Crystal; Symmetry; System; Functional; Remark; Volume [Å³ per atom]; experiment
tridymite-type AlPO4; P63mc; ε_biax = -1.2% in the (0001) plane; PBE+D4; -; 17.7; unstrained AlPO4 (P3221): volume = 12.88 Å³/atom (298 K, diffraction)
Nb2SnO6; P-3m1; at 6 GPa; PET-MAD-S 1.6 (machine-learned potential); -; 11.0; Nb2SnO6 (C2/c) at ambient pressure: volume = 12.87 Å³/atom (diffraction)
LiZr2NiIn; Cmmm; +1% biaxial strain in the (001) plane; DFT (PBE); -; 18.7; -
TaAs; I41md; -; MACE-MPA-0 (machine-learned potential); -; 17.5; -
LaScO3; P3m1; at 1.5 gigapascals; PET-OMAD-S (machine-learned potential); doubtful: it relaxed to a cell whose proportions differ from the given one's by over 8%; 13.5; LaScO3 (Pnma) at ambient pressure: volume = 13.31 Å³/atom (diffraction)
tetragonal Sr2MgWO6; -; ε_biax = -3% in the (001) plane; PET-OMAD-S (machine-learned potential); -; 11.8; -
B2 LuIr; Pm-3m; +1% biaxial strain in the (001) plane; PET-OMat-S (machine-learned potential); -; 19.0; unstrained LuIr (Pm-3m): volume = 18.50 Å³/atom (diffraction)
PbS2; I4/mcm; ε_biax = +1% in the (100) plane; DFT (PBEsol); -; 23.1; -
hcp Os; -; ε_biax = +2% in the (11-20) plane; DFT (PBEsol); -; 14.4; unstrained Os (P63/mmc): volume = 13.99 Å³/atom (diffraction)
LiTaN2; R-3m; -; PET-OMat-S (machine-learned potential); -; 12.7; -
Ge5SiN8; I-4; ε_biax = +1% in the (001) plane; PET-OMat-S (machine-learned potential); -; 11.4; -
Zn3S2Te; P3m1; -; DFT (PBEsol); -; 22.0; -
Cs2TaNbO6; P4/mmm; -; DFT (PBEsol); -; 13.8; -
pyrochlore Bi2Sn2O7; Fd-3m; uniaxial [001] strain of -1%; DFT (PBE); -; 14.1; -
PtRhNiAl3; P3m1; -; DFT (PBEsol); -; 13.2; -
n = 2 Ruddlesden–Popper Sr3Ti2O7; -; ε_biax = -1% in the (001) plane; DFT (PBE); -; 13.0; unstrained Sr3Ti2O7 (I4/mmm): volume = 12.92 Å³/atom (diffraction)
TaTiC2; R-3m; -; PET-OMAD-S (machine-learned potential); -; 10.4; -
Ti2MoAlC2; P63mc; -; DFT (PBE); -; 12.5; -
RhCuAl6; P-6m2; at 2.5 gigapascals; PET-MAD-S 1.6 (machine-learned potential); -; 14.9; -
WMoN2; P-3m1; -; DFT (PBEsol); -; 9.9; -
ZrNb5N6; Cmmm; at 12 GPa; DFT (PBE); -; 10.6; -
Ge3Si5; Amm2; ε_biax = +1.5% in the (001) plane; Tersoff (force field); -; 21.3; -
FePd; Pm-3m; -; DFT (PBEsol); not the ground state; 13.5; -
WReO6; P4/mmm; -1.5% biaxial strain in the (110) plane; DFT (PBE); -; 13.6; -